hybrid DFT (HSE06) run on Bi14CrO24 (P1, triclinic) finished: calculated minimum direct band gap = 3.05 eV
hybrid DFT (HSE06) run on Zn3Mn9O16 (P-4m2, tetragonal) finished: calculated minimum direct band gap = 2.92 eV, density = 5.14 g/cm3, ΔE vs. competing phases = 1 meV atom⁻¹
hybrid DFT (HSE06) run on Rb2CaF4 (I4/mmm, tetragonal) finished: calculated minimum direct band gap = 8.17 eV
hybrid DFT (HSE06) run on In3AlSb4 (P-43m, cubic) finished: calculated minimum direct band gap = 0.84 eV
hybrid DFT (HSE06) run on BiTeS (P21/c) finished: calculated minimum direct band gap = 0.67 eV, calculated Eg (with SOC) = 0.00 eV
hybrid DFT (HSE06) run on In2Te5 (C2/m) finished: calculated minimum direct band gap = 1.59 eV
hybrid DFT (HSE06) run on Tl5Nb2S4Br9 (Immm, orthorhombic) finished: calculated minimum direct band gap = 2.62 eV
B3LYP run on cadmium selenide (CdSe) (Fm-3m, cubic) finished: calculated minimum direct band gap = 1.65 eV, density = 6.54 g/cm3, ΔE vs. competing phases = 238 meV atom⁻¹; vs lab value: CdSe (hexagonal, P63mc): band gap = 1.7 eV, density = 5.655 g/cm³ (single crystal, 298 K)
hybrid DFT (HSE06) run on InGaS3 (P61) finished: calculated minimum direct band gap = 3.22 eV; vs lab value: band gap = 2.73 eV (imaging spectroscopic ellipsometry)
r²SCANh run on bismuth tetratitanate (Bi2Ti4O11) (C2/m, monoclinic) finished: calculated minimum direct band gap = 3.78 eV, calculated Eg (with SOC) = 3.31 eV, density = 6.35 g/cm3, ΔE vs. competing phases = -3 meV atom⁻¹; vs lab value: Bi2Ti4O11 (C2/c): density = 6.1 g/cm³ (single crystal, pycnometric); Bi2Ti4O11 (monoclinic, C2/c): optical gap = 3.24 eV (powder, UV-Vis diffuse reflectance)
hybrid DFT (HSE06) run on Cd2Zn2Te3Se (C2, monoclinic) finished: calculated minimum direct band gap = 1.76 eV
hybrid DFT (HSE06) run on PbTiTeO6 (P312, trigonal) finished: calculated minimum direct band gap = 2.79 eV
HSE06+D3 run on Bi2OTe2 (P4/nmm, tetragonal) finished: calculated minimum direct band gap = 0.96 eV, calculated Eg (with SOC) = 0.39 eV, density = 8.61 g/cm3, ΔE vs. competing phases = 118 meV atom⁻¹
hybrid DFT (HSE06) run on Cu15VMo8O32 (P1, triclinic) finished: calculated minimum direct band gap = 2.14 eV
r²SCANh run on In4SnSe8 (R3m) finished: calculated minimum direct band gap = 0.68 eV, calculated Eg (with SOC) = 0.52 eV, density = 5.69 g/cm3, ΔE vs. competing phases = 22 meV atom⁻¹
hybrid DFT (HSE06) run on Mg2O(SO4) (C2/m, monoclinic) finished: calculated minimum direct band gap = 6.51 eV
hybrid DFT (HSE06) run on Li6Mn2O7 (P-1, triclinic) finished: calculated minimum direct band gap = 3.85 eV
hybrid DFT (HSE06) run on AuScS2 (R-3m, rhombohedral) finished: calculated minimum direct band gap = 3.10 eV, calculated Eg (with SOC) = 2.01 eV
r²SCAN0 run on La2Si3O9 (P63/m) finished: calculated minimum direct band gap = 7.42 eV, density = 4.18 g/cm3, ΔE vs. competing phases = 44 meV atom⁻¹
hybrid DFT (HSE06) run on NaCuO (I4/mmm) finished: calculated minimum direct band gap = 2.75 eV, density = 3.71 g/cm3, ΔE vs. competing phases = -80 meV atom⁻¹
hybrid DFT (HSE06) run on AgCuCdGeSe4 (I-4) finished: calculated minimum direct band gap = 0.82 eV, calculated Eg (with SOC) = 0.73 eV
hybrid DFT (HSE06) run on rock-salt magnesium selenide (Fm-3m, cubic) finished: calculated minimum direct band gap = 3.52 eV; vs lab value: MgSe (zinc blende, F-43m): band gap = 4.05 eV (300 K)
r²SCAN+U run on K3V3O8 (P-3m1, trigonal) finished: calculated minimum direct band gap = 1.43 eV
r²SCAN+rVV10 run on NaLuO2 (R-3m, rhombohedral) finished: calculated minimum direct band gap = 4.43 eV